crystal & symmetry & case & functional & result & expt. \\
\hline
B2 ScMg & Pm3̄m & CsCl-type input structure & GGA-PBEsol & ρ_calc 2.541 g cm⁻³; average nearest-neighbour interatomic distance 3.086 angstrom; length of lattice vector a 3.564 angstrom; shortest Sc nearest-neighbor distance 3.086 angstrom & a = 3.597 Å (experiment quoted from Pearson's Handbook) \\
Ga₂Li & P6/mmm & - & GGA-PBEsol & ρ_calc 4.807 g cm⁻³; unit cell dimension c 3.101 angstrom; avg. NN distance at the Li site (12 neighbors) 2.946 angstrom & - \\
alpha-SnO & P4/nmm & - & rVV10 & ρ_calc 5.977 g cm⁻³; average nearest-neighbour interatomic distance 2.267 angstrom; length of lattice vector a 3.890 angstrom; unit cell dimension c 4.946 angstrom; shortest Sn nearest-neighbor distance 2.267 angstrom & density 6.45 g/cm³ (tetragonal, 298 K), a = 3.802, c = 4.836 Å (litharge type (B10), 299 K) \\
ZnCTe2 & R3m & - & rev-vdW-DF2 & ρ_calc 6.259 g cm⁻³; average nearest-neighbour interatomic distance 2.245 angstrom; length of lattice vector a 3.729 angstrom; unit cell dimension c 21.98 angstrom; Zn-site bond distance averaged over the first neighbor shell 2.001 angstrom & - \\
ReSeTe & P3̄m1 & - & PBE+D3(BJ) & ρ_calc 10.21 g cm⁻³; average nearest-neighbour interatomic distance 2.582 angstrom; length of lattice vector a 3.318 angstrom; avg. NN distance at the Re site (6 neighbors) 2.626 angstrom & - \\
NiPt₃S₄ & R3m & - & rev-vdW-DF2 & ρ_calc 9.436 g cm⁻³; average nearest-neighbour interatomic distance 2.293 angstrom; length of lattice vector a 3.559 angstrom; unit cell dimension c 37.17 angstrom; avg. NN distance at the S site (3 neighbors) 2.293 angstrom & - \\
ZnPbSe₂ & R3m & - & GGA-PBEsol & ρ_calc 6.158 g cm⁻³; average nearest-neighbour interatomic distance 2.560 angstrom; length of lattice vector a 4.057 angstrom; unit cell dimension c 24.43 angstrom; Se-site bond distance averaged over the first neighbor shell 2.615 angstrom & - \\
NiCoFeMn & P4mm & - & GGA-PBEsol & ρ_calc 9.165 g cm⁻³; average nearest-neighbour interatomic distance 2.405 angstrom; length of lattice vector a 2.432 angstrom; avg. NN distance at the Co site (12 neighbors) 2.428 angstrom & - \\
C15 NbCo2 & Fd-3m & -3% biaxial strain in the (001) plane & GGA-PBE & ρ_calc 9.522 g cm⁻³; average nearest-neighbour interatomic distance 2.442 angstrom; shortest Nb nearest-neighbour distance 2.717 angstrom; d_max from Nb to its first coordination shell 2.882 angstrom; lattice strain perpendicular to the (001) planes 3.063 % & - \\
Ti5NiSnGe & Amm2 & - & GGA-PBE & ρ_calc 6.147 g cm⁻³; average nearest-neighbour interatomic distance 2.627 angstrom; length of lattice vector a 4.560 angstrom; b 6.193 angstrom; unit cell dimension c 9.363 angstrom; avg. NN distance at the Ti site (12 neighbors) 2.877 angstrom & - \\
LuNbO4 & P-4m2 & - & r2SCAN meta-GGA & ρ_calc 8.212 g cm⁻³; average nearest-neighbour interatomic distance 2.064 angstrom; length of lattice vector a 3.546 angstrom; unit cell dimension c 5.336 angstrom; avg. NN distance at the Lu site (4 neighbors) 2.129 angstrom & - \\
Ca₂NBr & R3̄m & - & GGA-PBEsol & ρ_calc 3.636 g cm⁻³; average nearest-neighbour interatomic distance 2.593 angstrom; length of lattice vector a 3.668 angstrom; unit cell dimension c 20.46 angstrom; avg. NN distance at the Ca site (3 neighbors) 2.440 angstrom & a = 3.717, c = 21.558 Å \\
Mg₂PbSe₃ & P3̄m1 & - & GGA-PBE & ρ_calc 5.721 g cm⁻³; average nearest-neighbour interatomic distance 2.827 angstrom; length of lattice vector a 4.042 angstrom; unit cell dimension c 10.11 angstrom; avg. NN distance at the Mg site (6 neighbors) 2.790 angstrom & - \\
TiSnCa₂O₆ & P4/mmm & - & GGA-PBEsol & ρ_calc 4.662 g cm⁻³; average nearest-neighbour interatomic distance 2.092 angstrom; length of lattice vector a 3.944 angstrom; unit cell dimension c 7.849 angstrom; avg. NN distance at the Ca site (12 neighbors) 2.785 angstrom & - \\
PbHfCSn & P3m1 & - & rev-vdW-DF2 & ρ_calc 9.472 g cm⁻³; average nearest-neighbour interatomic distance 2.432 angstrom; length of lattice vector a 3.469 angstrom; unit cell dimension c 26.06 angstrom; Hf-site bond distance averaged over the first neighbor shell 2.120 angstrom & - \\
TiZrBa₂S₆ & Pmm2 & - & GGA-PBE & ρ_calc 4.122 g cm⁻³; average nearest-neighbour interatomic distance 2.604 angstrom; length of lattice vector a 4.959 angstrom; b 9.796 angstrom; unit cell dimension c 5.027 angstrom; S-site bond distance averaged over the first neighbor shell 2.461 angstrom & - \\